LC-ωPBE predicts that orthorhombic CsTbCdSe₃ (Cmcm) (structure from r2SCAN with the rVV10 vdW correction) (remark: 4f levels left out) has a computed minimum direct energy gap of 7.73 eV. As measured, it has a band gap of 2.67 eV (single crystal, (010) face). diffusion Monte Carlo predicts that Na2Te (Fm-3m) (on the r2SCAN+rVV10 structure) has a cohesive energy per atom of 2.69 eV atom⁻¹. When it is measured, the cohesive energy is 2.52 eV per atom (heats of formation). optB88-vdW gives A15 trichromium silicide a volume per atom of 11.5 Å³ per atom. Experimentally, it has a volume of 11.81 Å³/atom (diffraction). revPBE+D3 predicts that rutile tin dioxide (P4₂/mnm) has a longitudinal sound velocity of 6.58 km s⁻¹, a transverse elastic wave velocity of 3.52 km s⁻¹ and a Debye temperature of 491 K. When it is measured, the longitudinal speed of sound is 7.02 km/s (rutile), the transverse speed of sound is 3.81 km/s and the Debye temperature is 554.8 K (rutile, 298 K, from elastic constants, Hill average of measured single-crystal constants). BLYP predicts that hexagonal perovskite Ba₃MgSb₂O₉ has an E_f of -2.28 eV atom⁻¹. B3LYP gives LBO (lithium triborate) a cell parameter a of 8.452 Å, a lattice parameter b of 7.362 Å and a cell length c of 5.253 Å. In the lab, it shows a = 8.501, b = 7.404, c = 5.211 Å (198 K, diffraction, on the paper's own axes). BEEF-vdW predicts that ammonium chloride phase III has a volume per atom of 10.3 Å³ per atom. RPBE gives CdI2-type zirconium diselenide (remark: it relaxed far from the starting structure; the highest of several in any direction) a LO phonon frequency at Γ of 245 cm⁻¹. r2SCAN+D4 predicts that C15 TaV2 (Fd-3m) has an isotropic shear modulus of 32.7 GPa, a Young's modulus of a randomly oriented polycrystal of 93.3 GPa, an isotropic transverse contraction ratio of 0.426, an elastic stiffness constant C11 of 271 GPa, an elastic stiffness constant C12 of 181 GPa and an elastic stiffness constant C13 of 181 GPa. When it is measured, the shear modulus is 47.8 GPa (10 K, resonant ultrasound spectroscopy) and the Poisson's ratio is 0.375 (300 K, resonant ultrasound spectroscopy). When TaV2 (alloy, Im-3m) is measured, the Young's modulus is 143.8 GPa (295 K, resonant ultrasound spectroscopy). G0W0@PBE gives Tl₃AsS₄ fangite (structure from r2SCAN with the rVV10 vdW correction) a computed minimum direct energy gap of 2.41 eV. Experimentally, Tl3AsS4 (Pnma) has a band gap of 1.8 eV. r2SCANh predicts that NaCl-type strontium telluride has an isotropic shear modulus of 22.7 GPa, a Young's modulus of a randomly oriented polycrystal of 55.9 GPa, an isotropic transverse contraction ratio of 0.234, an elastic stiffness constant C11 of 82.5 GPa, an elastic stiffness constant C12 of 11.3 GPa and an elastic stiffness constant C13 of 11.3 GPa. PBE+D3 gives C15 LuRh2 (Fd-3m) a cell parameter a of 7.396 Å. Measurements on it find a = 7.412 Å (C15 Cu2Mg type). PBE+U predicts that BaMn2Sb2 (I4/mmm) has a cell parameter a of 4.513 Å and a cell length c of 14.670 Å. Measurements on BaMn2Sb2 (I4/mmm) find a = 4.397, c = 14.33 Å (tetragonal ThCr2Si2-type, single crystal, 300 K, single-crystal XRD). PBE0 gives rhombohedral Sc₃CrO₆ (R3̄) a cell parameter a of 8.753 Å and a cell length c of 10.216 Å. In the lab, it shows a = 8.82, c = 10.22 Å. DFT-LDA gives α-bismuth oxide (P2₁/c) a cell parameter a of 5.810 Å, a lattice parameter b of 7.962 Å, a cell length c of 7.329 Å and a lattice parameter β of 112.30 °. Experiment gives Bi2O3 (P21/c) a = 5.849, b = 8.164, c = 7.504 Å (alpha, monoclinic, 300 K, synchrotron powder XRD, on the paper's own axes). LAK gives orthorhombic tin monosulfide (Pnma) a cell parameter a of 11.955 Å, a lattice parameter b of 3.992 Å and a cell length c of 4.813 Å. Experiment gives SnS (Pnma) a = 11.4, b = 4.091, c = 4.21 Å (diffraction, on the paper's own axes). r2SCAN0 gives C14 TiCr₂ a spin moment per Ti atom of 1.34 Bohr magnetons and a spin moment per Cr atom of 3.57 Bohr magnetons. vdW-DF2 gives tetragonal CsAg₅Te₃ (P4₂/mnm) a cell parameter a of 15.397 Å and a cell length c of 4.872 Å. As measured, CsAg5Te3 (P42/mnm) has a = 14.67, c = 4.6 Å. revPBE+D3 predicts that zinc-blende indium phosphide has a cell parameter a of 5.871 Å. When it is measured, a = 5.869 Å (zincblende, 300 K). BLYP predicts that orthorhombic RbSb (P2₁2₁2₁) has a cell parameter a of 7.520 Å, a lattice parameter b of 7.763 Å and a cell length c of 13.314 Å. Measurements on it find a = 7.315, b = 7.197, c = 12.815 Å (on the paper's own axes). B3LYP gives BaZnP2O7 (P-1) an optical dielectric constant of 2.66. r2SCAN+D4 gives β-Ti₃Au a volume per atom of 16.4 Å³ per atom. In the lab, it shows a volume of 16.54 Å³/atom (diffraction). RPBE gives orthorhombic Fe₂TiO₄ (iron orthotitanate) (Imma) a spin moment per Fe atom of 3.31 Bohr magnetons. Measurements on Fe2TiO4 (phase not stated) find an ordered moment of 4.2 μB (for Fe, 4.2 K). HSE06 hybrid DFT gives B20 CoSi (P213) a cell parameter a of 4.444 Å. When it is measured, a = 4.447 Å (FeSi type (B20), X-ray diffraction). vdW-DF3-opt2 gives orthorhombic ZrPt (Cmcm) an E_f of -1.13 eV atom⁻¹. Experimentally, it has a formation enthalpy of -190 kJ/mol. vdW-DF3-opt2 predicts that monoclinic thallium gallium diselenide (remark: it relaxed far from the starting structure) has a volume per atom of 28.0 Å³ per atom. When TlGaSe2 (C2/c) is measured, the volume is 28.00 Å³/atom (diffraction). r2SCAN+D4 gives tetragonal Cs₂PdSe₈ (I4₁/acd) a volume per atom of 33.6 Å³ per atom. r2SCAN+D4 gives cubic GdPdBi (F4̄3m) (remark: in its own antiferromagnetic order) a magnetic moment per atom of 0.00 μ_B/atom. SCAN gives hexagonal Sc3In (P63/mmc) a spin moment per Sc atom of 0.41 Bohr magnetons. In experiments on it, the ordered moment is 0.066 μB (for Sc, magnetisation). B3LYP gives inverse spinel nickel ferrite (Imma) a computed minimum direct energy gap of 3.05 eV. HSEsol predicts that UN (Fm-3m) has a volume per atom of 14.5 Å³ per atom. Experiment gives UN (Fm-3m) a volume of 14.62 Å³/atom (diffraction). r2SCAN+rVV10 gives magnetoplumbite (lead hexaferrite) a volume per atom of 10.6 Å³ per atom. In the lab, it shows a volume of 10.44 Å³/atom (diffraction).